wurtzite cadmium sulfide [P6_3mc], uniaxially strained by +3% along [11-20] | MACE-MPA-0+D3(BJ) (machine-learned potential) | V/N: 25.4 Å^3/atom [experiment: unstrained CdS (P63mc): volume 25.12 Å³/atom (diffraction)]
AgAlSSe [R3m] | revPBE+D3(BJ) | V/N: 22.7 Å^3/atom
lithium carbide LiC [F-43m] | PET-OMat-S (machine-learned potential) | V/N: 14.0 Å^3/atom [experiment: LiC (Immm): volume 11.99 Å³/atom (diffraction)]
D023 zirconium trialuminide [I4/mmm], (001) plane strained biaxially by -2% | SevenNet-l3i5 (machine-learned potential) | V/N: 17.1 Å^3/atom [experiment: unstrained ZrAl3 (I4/mmm): volume 17.34 Å³/atom (diffraction)]
tungsten molybdenum oxide WMoO6 [P4/n], uniaxially strained by +1% along [100] | PET-OMat-S (machine-learned potential) | V/N: 14.2 Å^3/atom
CaTi2O4 [Cmcm] | PET-OMat-S (machine-learned potential) | V/N: 10.9 Å^3/atom [experiment: volume 10.87 Å³/atom (diffraction)]
Ba2LaCu3O7 [Pmmm] | DFT (PBEsol) | V/N: 13.6 Å^3/atom
Pt4C [Pm-3m] | PET-OMat-S (machine-learned potential) | V/N: 14.4 Å^3/atom
SrLa intermetallic [R-3m] | DFT (PBEsol) | V/N: 41.1 Å^3/atom
sodalite-type tetracalcium trialuminate | rigid-ion Morse (force field) | V/N: 14.6 Å^3/atom [experiment: volume 15.12 Å³/atom (diffraction)]
PtPb3Se2Te2 [Pm] | DFT (PBEsol) | V/N: 29.2 Å^3/atom
Au5Sn intermetallic [R32], uniaxially strained by +1% along [11-20] | MACE-MPA-0 (machine-learned potential) | V/N: 19.0 Å^3/atom [experiment: unstrained Au5Sn (R32): volume 17.88 Å³/atom (diffraction)]
titanium tungsten silicide TiWSi4 [Amm2] | MACE-MPA-0 (machine-learned potential) (remark: doubtful: it relaxed to a cell whose proportions differ from the given one's by over 8%) | V/N: 13.8 Å^3/atom
titanium germanide TiGe [R-3m] | DFT (PBEsol) | V/N: 15.8 Å^3/atom
cadmium mercury sulfide Cd5HgS6 [Cm] | DFT (PBE) | V/N: 26.2 Å^3/atom
GeTiO4 [P-6m2] | DFT (PBEsol) | V/N: 22.6 Å^3/atom
titanium niobium nitride Ti3Nb2N5 [R-3m] | DFT (PBEsol) | V/N: 9.8 Å^3/atom
GaB5N3P3 [Amm2] | GFN1-xTB (tight binding) | V/N: 14.1 Å^3/atom
silicon carbide [P3m1] | DFT (PBE) | V/N: 10.5 Å^3/atom [experiment: SiC (51-layer polytype, R3m): volume 10.34 Å³/atom (diffraction)]
Mg2TiSnO6 [R3], -1.2% biaxial strain in the (10-10) plane | DFT (PBEsol) | V/N: 10.6 Å^3/atom
rubidium lithium manganese fluoride RbLiMnF6 [Imma] | PBE+U | V/N: 15.2 Å^3/atom
monoclinic HfO2 [P21/c] | DFT (PBEsol) | V/N: 11.4 Å^3/atom [experiment: volume 11.53 Å³/atom (diffraction)]
cubic strontium fluoride, (110) plane strained biaxially by +1.6% | DFT-LDA | V/N: 15.4 Å^3/atom [experiment: unstrained SrF2 (Fm-3m): volume 16.26 Å³/atom (diffraction)]
FeCo2Ga [Cmmm] | SevenNet-0 (machine-learned potential) | V/N: 11.8 Å^3/atom [experiment: FeCo2Ga (Fm-3m): volume 11.80 Å³/atom (diffraction)]
Ru3Cu4Al3 [Pm], at 10 GPa | r2SCAN meta-GGA | V/N: 12.2 Å^3/atom
Ge3C [R3m] | PET-MAD-S 1.6 (machine-learned potential) | V/N: 17.0 Å^3/atom
Cu2Sc2S3Se [C2], uniaxially strained by -2% along [100] | DFT (PBEsol) | V/N: 20.9 Å^3/atom
Al2TaNbO8 [Pnc2], -0.75% biaxial strain in the (100) plane | DFT (PBEsol) | V/N: 9.9 Å^3/atom
Ga2Al2N3As [P3m1] | DFT (PBE) | V/N: 13.5 Å^3/atom
HfZr3Si3Ge [Pm] | DFT (PBE) | V/N: 17.9 Å^3/atom
sodium scandium zinc phosphide NaScZn4P4 [P2/m] | PET-OMat-S (machine-learned potential) | V/N: 18.1 Å^3/atom
α-dicobalt silicide | DFT (PBEsol) | V/N: 10.2 Å^3/atom [experiment: volume 10.89 Å³/atom (diffraction)]